Simulation summary

Crystal; Space group; Case; Theory; Remark; Calculated band gap Eg [eV]; experimental value
ordered PbS0.75Se0.25; R-3m; -; hybrid DFT (HSE06); -; 0.97; -
ordered MoS1.5Se0.5; C2/m; atomically thin sheet, 2 monolayers; HSE06@PBE; -; 1.76; MoS1.5Se0.5 (alloy, P63/mmc): optical gap = 1.79 eV (1 layer, photoluminescence)
HfGe2TiO8; I-4; -; DFT (r2SCAN); -; 3.03; -
delafossite AgAlO2; R-3m; (11-20) surface, 5.8 Å film; HSE06@PBE; -; 2.76; bulk AgAlO2 (3-layer polytype, R-3m): band gap = 3.2 eV (powder, diffuse reflectance)
WSSe; P-3m1; -; rev-vdW-DF2; -; 0.80; WSSe (P3m1): optical gap = 1.84 eV (film, 1 layer, photoluminescence band centre)
Sc2AlN3; Immm; -; PW91; -; 0.47; -
SrSi2; -; film with its surfaces parallel to the (001) planes, approximately 8 Å thick, with Ga on the outermost Si sites; AM05; -; 0.00; -
γ-Ca3P2O8; -; -; DFT (LDA); -; 5.48; -
(0 1 0)-oriented In3AsSb2 surface; Imm2; thickness t = 13.8 Å; PBE0+D3(BJ); -; 1.38; -
Ga3AlAs2P2; Cm; -; DFT-PBEsol; -; 1.17; -
CeCuBi; F-43m; (110) surface, 4.8 Å film; DFT-PBE; -; 0.00; -
beta-Si3N4; -; -; hybrid DFT (HSE06); -; 5.75; Si3N4 (amorphous): band gap = 5.0 eV (298 K)
(0 1 0)-oriented LiSbSe2 surface; P21/m; thickness t = 17.2 Å; rev-vdW-DF2; -; 0.32; -
Cs2KRbS6; Cm; -; HSE06@PBE; -; 2.47; -
Mg2Zn5CdO8; Pm; -; DFT-PBEsol; -; 0.86; -
(1 0 0)-oriented SiGeN2O surface; P21; thickness t = 19.1 Å; DFT (LDA); -; 3.17; -
(10-10)-oriented layered hexagonal AlN surface; P63/mmc; thickness t = 5.7 Å; GLLB-SC; -; 3.82; bulk AlN (wurtzite, P63mc): band gap = 6.2 eV (298 K)
ordered Ta1.5Nb0.5O5; Pm; -; HSE06@PBE; -; 4.74; -
ordered GaSe0.5S0.5; -; atomically thin sheet; hybrid DFT (HSE06); -; 3.26; -
hexagonal-diamond Ge; -; -; DFT (r2SCAN); doubtful: so small a gap may close between the k-points; 0.07; -
(11-20)-oriented ordered Si0.5Ge0.25Sn0.25 surface; P3m1; slab thickness 6.1 Å, H-passivated; DFT-PBE; -; 1.88; -
(0 1 0)-oriented Ga2AlSb3 surface; Imm2; thickness t = 13.0 Å; DFT-PBEsol; -; 0.51; -
MgCd2ZnTe4; Cm; (010) surface, 4.6 Å film; PBE0@PBE; -; 3.62; -
Ti2Mo5; C2/m; (100) surface, 9.8 Å film; DFT-PBE; -; 0.00; -